Calculated properties

Calculations on lonsdaleite Si with modified Tersoff (force field) yield a G_Hill of 68.91 GPa, a Young's modulus (Voigt–Reuss–Hill average) of 168.3 GPa, a ΔE vs. the cubic diamond phase of 0.000 meV per atom, a VRH Poisson's ratio of 0.221, an empirical Vickers hardness estimate of 10.41 GPa and an aggregate compressional wave velocity VP of 9.098 km/s. Experiment gives Si (Fd-3m) a shear modulus of 66.5 GPa, a Poisson's ratio of 0.28 (298 K) and a microindentation hardness of 1150 kgf/mm². Experiment gives Si (diamond structure, Fd-3m) a longitudinal speed of sound of 8433 m/s. Experiment gives Si (phase not stated) a Young's modulus of 160 GPa (membrane material).
Calculations on O4SiSn (space group F-43m) with MACE-MPA-0+D3(BJ) (machine-learned potential) yield a G_Hill of 24.68 GPa, a Young's modulus (Voigt–Reuss–Hill average) of 68.57 GPa, an elastic stiffness constant C11 of 118.5 GPa, an elastic stiffness constant C12 of 95.20 GPa, an elastic stiffness constant C44 of 40.61 GPa and a VRH Poisson's ratio of 0.389.
With DFT-PBE, we obtain for Ag2Se (space group Pn-3m) a G_Hill of 0.77 GPa, a Young's modulus (Voigt–Reuss–Hill average) of 2.29 GPa, an elastic stiffness constant C11 of 35.95 GPa, an elastic stiffness constant C12 of 34.17 GPa and an elastic stiffness constant C44 of 0.70 GPa.
With SevenNet-l3i5 (machine-learned potential), we obtain for GeIrNi3Si3 (space group Pm) a G_Hill of 48.24 GPa, a Young's modulus (Voigt–Reuss–Hill average) of 132.1 GPa, a VRH Poisson's ratio of 0.369, an aggregate compressional wave velocity VP of 5.307 km/s, a transverse acoustic velocity vT in polycrystalline form of 2.414 km/s and a Debye temperature derived from elastic moduli of 343.1 K.
With MACE-MPA-0+D3(BJ) (machine-learned potential), we obtain for Hg3S2Se (space group P3m1) a G_Hill of 11.18 GPa, a Young's modulus (Voigt–Reuss–Hill average) of 31.26 GPa, an elastic stiffness constant C11 of 71.44 GPa, an elastic stiffness constant C12 of 42.06 GPa, an elastic stiffness constant C13 of 38.34 GPa and an elastic stiffness constant C33 of 81.06 GPa.
Calculations on CrNbN2 (space group Fd-3m) with PET-OMat-S (machine-learned potential) yield a G_Hill of 110.2 GPa, a Young's modulus (Voigt–Reuss–Hill average) of 294.4 GPa, a highest zone-center phonon frequency of the computed cell of 618.5 cm⁻¹, a total-energy difference E − E(ordered P4/mmm) of -31.31 meV per atom, a VRH Poisson's ratio of 0.336 and an aggregate compressional wave velocity VP of 7.838 km/s.
Calculations on Cd2MgSe4Zn (space group I-4) with PET-OMAD-S+D3(BJ) (machine-learned potential) yield a G_Hill of 16.11 GPa, a Young's modulus (Voigt–Reuss–Hill average) of 44.15 GPa, an elastic stiffness constant C11 of 68.80 GPa, an elastic stiffness constant C12 of 50.75 GPa, an elastic stiffness constant C13 of 50.64 GPa and an elastic stiffness constant C33 of 69.55 GPa.
With SevenNet-l3i5 (machine-learned potential), we obtain for CuGaAl (space group F-43m) a G_Hill of 23.86 GPa, a Young's modulus (Voigt–Reuss–Hill average) of 65.76 GPa, an elastic stiffness constant C11 of 116.0 GPa, an elastic stiffness constant C12 of 76.61 GPa, an elastic stiffness constant C44 of 27.11 GPa and a VRH Poisson's ratio of 0.378.
Calculations on Al2AsP (space group R3m) with PET-OMAD-S+D3(BJ) (machine-learned potential) yield a G_Hill of 38.53 GPa, a Young's modulus (Voigt–Reuss–Hill average) of 99.57 GPa, an elastic stiffness constant C11 of 140.2 GPa, an elastic stiffness constant C12 of 54.42 GPa, an elastic stiffness constant C13 of 45.39 GPa and an elastic stiffness constant C33 of 147.4 GPa.
Calculations on AlCoPt (space group P3m1) with EAM (force field) (remark: doubtful: it relaxed to a cell whose proportions differ from the given one's by over 8%) yield a G_Hill of 56.39 GPa, a Young's modulus (Voigt–Reuss–Hill average) of 152.9 GPa, an elastic stiffness constant C11 of 275.5 GPa, an elastic stiffness constant C12 of 150.7 GPa, an elastic stiffness constant C13 of 123.4 GPa and an elastic stiffness constant C33 of 254.5 GPa.
Calculations on AlBi3O6 (space group R3) with SevenNet-l3i5 (machine-learned potential) yield a G_Hill of 14.89 GPa, a Young's modulus (Voigt–Reuss–Hill average) of 42.43 GPa, an elastic stiffness constant C11 of 162.7 GPa, an elastic stiffness constant C12 of 129.7 GPa, an elastic stiffness constant C13 of 61.59 GPa and an elastic stiffness constant C33 of 92.57 GPa.
With SevenNet-0+D3(BJ) (machine-learned potential), we obtain for GeHfO8SiZr (space group I-4) a G_Hill of 91.86 GPa, a Young's modulus (Voigt–Reuss–Hill average) of 242.9 GPa, an elastic stiffness constant C11 of 389.7 GPa, an elastic stiffness constant C12 of 178.3 GPa, an elastic stiffness constant C13 of 146.5 GPa and an elastic stiffness constant C33 of 337.6 GPa.
With MACE-MPA-0+D3(BJ) (machine-learned potential), we obtain for In4TeSe2S (space group P3m1) a G_Hill of 12.19 GPa, a Young's modulus (Voigt–Reuss–Hill average) of 31.51 GPa, an elastic stiffness constant C11 of 57.20 GPa, an elastic stiffness constant C12 of 21.96 GPa, an elastic stiffness constant C13 of 11.67 GPa and an elastic stiffness constant C33 of 34.03 GPa.
With PET-MAD-S 1.6 (machine-learned potential), we obtain for Cl2HfSr (space group P-3m1) a G_Hill of 35.14 GPa, a Young's modulus (Voigt–Reuss–Hill average) of 83.52 GPa, an elastic stiffness constant C11 of 105.4 GPa, an elastic stiffness constant C12 of 33.77 GPa, an elastic stiffness constant C13 of 16.47 GPa and an elastic stiffness constant C33 of 70.44 GPa.
With DFT-PBEsol, we obtain for ClF4K (space group I4/mcm) a G_Hill of 8.41 GPa, a Young's modulus (Voigt–Reuss–Hill average) of 22.29 GPa, an elastic stiffness constant C11 of 26.88 GPa, an elastic stiffness constant C12 of 17.46 GPa and an elastic stiffness constant C13 of 16.60 GPa.
Calculations on BaSrIn6 (space group Fm-3m) with PET-MAD-S 1.6 (machine-learned potential) yield a G_Hill of 20.11 GPa, a Young's modulus (Voigt–Reuss–Hill average) of 49.99 GPa, an elastic stiffness constant C11 of 52.82 GPa, an elastic stiffness constant C12 of 22.24 GPa, an elastic stiffness constant C44 of 24.15 GPa and a VRH Poisson's ratio of 0.243.